Simulation summary

According to PBEsol, Cu2CdSnO4 [P-3m1, no. 164] (shear strain of +1.2% between the [1-100] and [11-20] directions) has an average nearest-neighbour interatomic distance of 1.898 angstrom, a minimum first-shell coordination distance d_min of O of 1.753 angstrom and a first-shell O bond distance (max.) of 1.851 angstrom.

According to PBEsol, an atomically thin sheet of SnSSe (biaxial strain ε_∥ = -1.6%) (remark: doubtful) has an EA of 5.30 eV.

According to LDA, InGa5N6 [Cm, no. 8] (uniaxial strain ε = +2% along [001]) has an electron effective mass of 0.15 mₑ.

According to r²SCAN, tetragonal perovskite SrZrO3 has a theoretical bandgap energy of 4.16 eV.

According to MACE-MPA-0 (machine-learned potential), Si2N2O [Cmc21, no. 36] has a V/N of 12.2 Å³/atom. Experimentally, it has a volume of 11.81 Å³/atom (diffraction).

According to r2SCAN+rVV10, AuBiTe4 [P2/m, no. 10] has a N(E) within ~0.2 eV of E_F of 0.330 states/eV per atom.

At the RPBE level, InAl3N4 [P3m1, no. 156] (remark: doubtful: it includes the strain energy of another functional's geometry) shows a formation energy from the elements of -0.78 eV/atom.

According to PBE, CsGe3P3 [Pmc21, no. 26] has an electron effective mass of 0.51 mₑ.

According to PBEsol, RbLiAu2 [P4/mmm, no. 123] (at a pressure of 8 GPa) has a ΔV/V of -15.90 %.

According to LDA, Li2GeMoSe6 [R-3, no. 148] has a N(E) within ~0.2 eV of E_F of 0.514 states/eV per atom.

At the PBE level, CrTaO4 [Cmmm, no. 65] shows a unit-cell edge length a of 6.519 angstrom, a cell parameter along the b axis of 6.640 angstrom, a lattice parameter c of 3.074 angstrom, a crystal density of 7.411 g/cm^3 and an average nearest-neighbour interatomic distance of 1.996 angstrom.

According to PET-MAD-S 1.6 (machine-learned potential), KLiPb2Cl6 [P4/mmm, no. 123] has a formation energy from the elements of -1.46 eV/atom.

At the HSE03 level, an atomically thin sheet of CoIrCl6 (biaxial strain ε_∥ = +0.75%) shows an ionisation energy of 7.32 eV.

At the r²SCAN level, a sheet of BiSbSeTe2 (+1.5% uniaxial strain in its plane, at right angles to a shortest lattice vector) shows a strain energy of 1.391 meV atom⁻¹ and a uniaxial stress (tension positive) of 0.967 N/m.

At the PBE level, CdAl2CSi [P3m1, no. 156] (at a pressure of 3 GPa) (remark: doubtful) shows a N(E) within ~0.2 eV of E_F of 0.369 states/eV per atom.

At the LDA level, TiMoN [I-4m2] (+2% uniaxial strain along [001], other dimensions held) shows a N(E) within ~0.2 eV of E_F of 0.549 states/eV per atom, a strain energy of 4.618 meV atom⁻¹ and a uniaxial tensile stress (negative in compression) of 6.022 GPa.

At the EAM (force field) level, Ti3CuAl2 [P2/m, no. 10] ((001) in-plane biaxial strain of -1%) shows a V/N of 16.2 Å³/atom.

According to optB88-vdW, Ge7SiC8 [P3m1, no. 156] has a N(E) within ~0.4 eV of E_F of 0.174 states/eV per atom.

According to PET-MAD-S 1.6 (machine-learned potential), hcp Au [P63/mmc, no. 194] has a V/N of 17.9 Å³/atom. When it is measured, the volume is 17.77 Å³/atom (diffraction).

According to PBEsol, an atomically thin sheet of TiPS3 (remark: doubtful) has a net magnetization of 0.12 μB/atom.

According to r²SCAN, an atomically thin sheet of ZrMo2O8 (+3.2% in-plane uniaxial strain perpendicular to the shortest lattice vector) (remark: doubtful) has a directional harmonic mean hole mass ⟨1/m_h*⟩⁻¹ of 6.329 mₑ.

At the PBEsol level, K2SbNbO6 [Pm, no. 6] (remark: doubtful: it relaxed to a cell whose proportions differ from the given one's by over 8%) shows a formation energy from the elements of -2.15 eV/atom.

According to MACE-MPA-0 (machine-learned potential), B3PAsSb [P3m1] has a lowest optical phonon frequency at Γ (imaginary shown as negative) of 90.51 cm⁻¹.

At the SevenNet-0 (machine-learned potential) level, NbCr2Ta3C6 [P3] shows an elastic stiffness coefficient c44 of 55.87 GPa, a Poisson's ratio (Voigt–Reuss–Hill average) of 0.390, an aggregate compressional wave velocity V_P of 5.402 km s⁻¹, a speed of sound (shear waves, polycrystal) of 2.297 km s⁻¹ and a Debye temperature from elastic wave velocities of 344.0 K.